Calculated properties

Calculations on intermetallic Hf$_3$Fe in Pm-3n, no. 223 with r2SCAN+rVV10 (remark: not the ground state) yield a density of electronic states g(E) within roughly 0.2 eV on either side of the Fermi level of 1.110 states/eV per atom, a degree of spin polarisation around E$_F$ of 3.27 % and a largest single-site spin moment (m$_{max}$) of 2.734 Bohr magnetons.
Calculations on Mn3Si in Fm-3m (-1% uniaxial strain along [111]) with LDA yield a volume of 10.4 Å3/atom. When unstrained Mn3Si (Fm-3m) is measured, the volume is 11.67 Å³/atom (diffraction).
Calculations on the zirconium titanium molybdenum nitride ZrTiMoN$_3$ in I4mm, no. 107 with r²SCAN yield a cell parameter a of 3.112 Å, a cell length c of 13.23 Å, a mass density of 7.183 g/cm3 and a mean NN distance of 2.122 Å.
With HSE06, we obtain for AgBC$_4$N$_4$ (silver tetracyanoborate) in P-43m, no. 215 (P = 3 GPa) a calculated minimum vertical band gap of 6.012 eV.
With GGA-PBEsol, we obtain for cubic O$_3$SnTi (optimization started from an orthorhombic Pmmm cell) a formation energy of -2.32 eV atom⁻¹.
With GGA-PBEsol, we obtain for the vanadium zinc aluminum carbide V$_4$ZnAlC$_2$ in P-6m2, no. 187 (+2% [1-100] uniaxial strain) a calculated electronic band gap of 0.00 eV.
Calculations on CoPd2 in C2/m (spins alternating (010) planes) with GGA-PBEsol yield a calculated electronic band gap of 0.00 eV.
With PET-OMAD-S (machine-learned potential), we obtain for intermetallic TaSn$_2$ in P6$_4$22, no. 181 a formation energy of 0.01 eV atom⁻¹.
With GGA-PBEsol, we obtain for Cd$_3$HgSSe$_3$ in P3m1, no. 156 a single-crystal elastic constant C44 of 12.52 GPa, a Voigt-Reuss-Hill Poisson ratio ν$_{VRH}$ of 0.374, a polycrystalline longitudinal sound velocity of 3.471 km s⁻¹, a v$_t$ (polycrystal) of 1.557 km s⁻¹ and a Debye temperature derived from elastic moduli of 173.1 K.
With r²SCAN, we obtain for low-temperature orthorhombic La$_2$NiO$_4$ (P = 10 GPa) a density of electronic states g(E) within roughly 0.4 eV on either side of the Fermi level of 0.092 states/eV per atom, a degree of spin polarisation around E$_F$ of -22.83 % and a largest single-site spin moment (m$_{max}$) of 1.621 Bohr magnetons. When La2NiO4 (Cmce) at ambient pressure is measured, the ordered moment is 1.7 μB (for Ni, roughly, by neutron diffraction).
Calculations on HfS$_2$Se$_4$Zr$_2$ in P3m1, no. 156 with MS-PBEl yield a hole conductivity effective mass (directional harmonic mean) of 0.285 mₑ.
Calculations on intermetallic Fe$_6$In$_2$SnPb$_3$ in Imm2, no. 44 (P = 9 GPa) with r²SCAN (remark: not the ground state; doubtful: a reported test of magnetic order or of stability may not show what is said of it) yield a net magnetization of 1.11 μB/atom.